Nb5AlC2 [P-6m2] by PET-OMat-S (machine-learned potential) => softest optical mode frequency at q = 0 (negative if unstable) -46.33 cm^-1
Ti$_4$FeCo$_3$ [P4/mmm] by r²SCAN (remark: doubtful) => mean atomic volume 13 Å3/atom
ScCl$_3$ [Pmmn] by optPBE-vdW => mean atomic volume 26 Å3/atom; vs experiment: ScCl3 (R-3): volume = 26.11 Å³/atom (293 K, diffraction)
SnS [Imm2] by PET-MAD-S 1.6 (machine-learned potential) (remark: doubtful: it includes the strain energy of another functional's geometry) => formation energy -0.5 eV per atom; vs experiment: SnS (Pnma): formation enthalpy = -100 kJ/mol (298 K)
M'-LuTaO$_4$, (100) in-plane biaxial strain of +1% by r²SCAN => mean atomic volume 12 Å3/atom; vs experiment: unstrained LuTaO4 (P2/c): volume = 11.92 Å³/atom (diffraction)
Sc$_4$PtNi$_2$Ga [R-3m] by SCAN+rVV10 => mean atomic volume 17 Å3/atom
ordered Sn$_{0.5}$Ge$_{0.25}$Si$_{0.25}$P [I-4] by HSE => D(E) averaged from about 0.2 eV below to about 0.2 eV above E$_F$ 0.077 states/eV per atom
Ca$_6$AlSnO$_2$ [Fm-3m] by PET-MAD-S 1.6 (machine-learned potential) => mean atomic volume 23 Å3/atom
Rb$_3$RhH$_6$ [Fm-3m] by r²SCAN => m$_e$* 0.55 m0
CuAl2-type Cr$_2$B, (001) in-plane biaxial strain of -1% by MACE-MPA-0 (machine-learned potential) => mean atomic volume 9 Å3/atom; vs experiment: unstrained Cr2B (I4/mcm): volume = 9.67 Å³/atom (diffraction)
β-Cr2N [P-31m], at 4 GPa by LAK => computed band gap E$_g$ 0.0 eV; vs experiment: Cr2N (P-31m) at ambient pressure: band gap = 0 eV (metallic, no gap)
C$_4$H$_6$AuF$_6$N$_2$P [Pa-3] by rVV10 (remark: doubtful) => hole effective mass (harmonic mean over directions) 4.517 m0
RuIn$_3$ [P4$_2$/mnm], (110) in-plane biaxial strain of +1.5% by PET-MAD-S 1.6+D3(BJ) (machine-learned potential) => E$_{strained}$ − E$_{unstrained}$ 5.699 meV per atom, average in-plane stress (tensile positive) 2.735 GPa
LaBiCu$_2$O$_4$ [P-3m1] by r²SCAN => m$_e$* 0.89 m0
CSe$_2$ [Pa-3] by r²SCAN+rVV10 => formation energy 1.6 eV per atom
TaIr3Al2 [P4/mmm], at 20 GPa by HSE12s+SOC => computed band gap E$_g$ 0.0 eV